DFT results

| Compound | Symmetry | System | Method | Remark | Result | measured |
|---|---|---|---|---|---|---|
| B20 MnSi | P213 | +1% biaxial strain in the (001) plane, other dimensions held | PBEsol | - | near-Fermi-level density of states (DOS, window half-width ≈ 0.2 eV) 0.662 states/eV per atom; electron spin polarization in an energy window around E_F -43.62 %; highest spin moment of any atom 0.958 Bohr magnetons; E_strain 3.446 meV per atom; direction-averaged in-plane stress σ_ip (positive for tension) 5.077 GPa | unstrained MnSi (cubic B20, P213): ordered moment = 0.4 μB (for Mn, 0 K) |
| As1 In3 P2 | C2221 | - | GFN1-xTB (tight binding) | - | Hill-averaged shear modulus G_H 21.19 GPa; E_Hill 57.11 GPa; highest zone-center phonon frequency of the computed cell 339.7 cm⁻¹; energy relative to the C222 ordering -0.514 meV per atom; Poisson's ratio (Voigt–Reuss–Hill average) 0.347; empirical Vickers hardness estimate 3.200 GPa | - |
| In4SeS3 | P3m1 | - | PBE+D3(BJ) | - | harmonic mean of the directional hole effective masses 0.220 m_e | - |
| B4 N3 P1 | R-3m | - | HSE06@PBE | - | calculated energy band gap 3.6 eV | - |
| PbIn | R-3m | - | MS2 | - | calculated energy band gap 0.0 eV | PbIn (phase not stated): band gap = 0 eV (a metal, no gap) |
| C1 Ta1 | F-43m | - | r²SCAN+D3(BJ)-ATM | - | bulk modulus B_0 240 GPa | C1 Ta1 (Fm-3m): bulk modulus = 330 GPa (298 K, isothermal) |
| TaNbAsP | Imm2 | +1% uniaxial strain along [100] | PBE | doubtful | near-Fermi-level density of states (DOS, window half-width ≈ 0.2 eV) 0.149 states/eV per atom | - |
| Nb1 Si4 Ti1 | F222 | +0.8% [100] uniaxial strain | PBE | - | near-Fermi-level density of states (DOS, window half-width ≈ 0.2 eV) 0.259 states/eV per atom; E_strain 0.995 meV per atom; longitudinal stress in uniaxial tension (+) or compression (−) 2.638 GPa | - |
| B3 Ga1 Mn1 O7 | Cmme | - | r2SCAN | - | highest spin moment of any atom 4.640 Bohr magnetons | - |
| Ga2Al3N2As3 | Cm | - | PBEsol | - | near-Fermi-level density of states (DOS, window half-width ≈ 0.2 eV) 0.055 states/eV per atom | - |
| Na2SrSnO4 | P-6m2 | -0.8% uniaxial strain along [0001] | GLLB-SC | - | harmonic mean of the directional hole effective masses 2.907 m_e | - |
| Tl2Y2S3O | Pm | - | PBE | - | harmonic mean of the directional hole effective masses 0.444 m_e | - |
| C2 Co1 Mn1 O6 | R-3 | - | PBEsol | - | cell volume per atom 9 Å³/atom | - |
| PbSnSe3 | - | sheet, -1.2% uniaxial strain in its plane, at right angles to a shortest lattice vector | rev-vdW-DF2 | - | average nearest-neighbour interatomic distance 2.780 Å; z_max − z_min of the atomic positions 7.312 Å; d_min(Se–first shell) 2.758 Å; maximum distance from Se to its first-shell neighbors 2.812 Å; resulting in-plane strain in the transverse direction 0.369 % | - |
| F6 Li1 Mn1 Zn1 | P321 | - | PBE+U | - | formation energy from the elements -2.8 eV atom⁻¹ | - |
| ordered Sn0.25Si0.75 | Imm2 | - | PBEsol | doubtful: the gap is so narrow that the bands may be crossed or inverted | calculated direct gap E_g,dir 0.199 eV | - |
| reidite (ZrSiO4) | I41/a | (100)-plane biaxial strain: -1% | PET-OMAD-S (machine-learned potential) | - | cell volume per atom 10 Å³/atom | unstrained ZrSiO4 (I41/a): volume = 10.09 Å³/atom (diffraction) |
| InGaAlP3 | P3m1 | -1.5% uniaxial strain along [1-100] | PET-OMAD-S (machine-learned potential) | without LO-TO splitting | highest phonon wavenumber at q = 0 (without LO–TO splitting) 428 cm⁻¹ | - |
| InGaAlAs3 | P3m1 | - | GFN1-xTB (tight binding) | - | C44 13.74 GPa | - |
| Mg2C | Fm-3m | -2.4% uniaxial strain along [001] | LDA | - | cell volume per atom 13 Å³/atom | - |
| Hf1 Si4 V1 | Amm2 | - | PET-OMAD-S (machine-learned potential) | - | lowest zone-center optical phonon frequency (negative if imaginary) 140.8 cm⁻¹ | - |
| AuAg9In2 | Cmmm | +1.12% shear strain between [001] and [010] | LDA | - | near-Fermi-level density of states (DOS, window half-width ≈ 0.4 eV) 0.294 states/eV per atom | - |
| ordered W0.25Mo0.75O3 | Pm | (001)-plane biaxial strain: -2.4% | r²SCAN+rVV10 | - | E_strain 13.02 meV per atom; direction-averaged in-plane stress σ_ip (positive for tension) -7.264 GPa | - |
| As3 Mo1 Ta1 W1 | P-6m2 | - | PET-OMAD-S (machine-learned potential) | - | cell volume per atom 16 Å³/atom | - |
| B2 ScAg | Pm-3m | - | PBEsol | - | cell length a 3.383 Å; crystal density 6.555 g cm⁻³; average nearest-neighbour interatomic distance 2.930 Å | a = 3.412 Å (CsCl type, 298 K) |
| D022 NbAl3 | - | at a pressure of 3 GPa | PBE | - | cell volume per atom 16 Å³/atom | - |
| Ru4PdNi3Si4 | Pm | - | r2SCAN | - | formation energy from the elements -0.4 eV atom⁻¹ | - |
| B2 RhAl | Pm-3m | - | LDA | - | bulk modulus B_0 222 GPa | - |
| CoSi | Pnma | - | PBE | - | total magnetic moment per atom 0.1 μB/atom | - |
| ScGaAl2N4 | Pm | - | r2SCAN | - | lowest zone-center optical phonon frequency (negative if imaginary) 152.9 cm⁻¹; mean high-frequency relative permittivity 5.112; long-wavelength refractive index n_∞ averaged over polarisation directions 2.261 | - |
| Ge2 Pd1 Pt5 Si1 | Amm2 | biaxially strained by +2.4% in the (001) plane, cell otherwise fixed | PBEsol | - | average nearest-neighbour interatomic distance 2.501 Å; d_min(Pd–first shell) 2.513 Å; maximum distance from Pd to its first-shell neighbors 2.953 Å | - |
| Ge7Si | Pmm2 | - | PBEsol | - | lowest zone-center optical phonon frequency (negative if imaginary) 69.66 cm⁻¹ | - |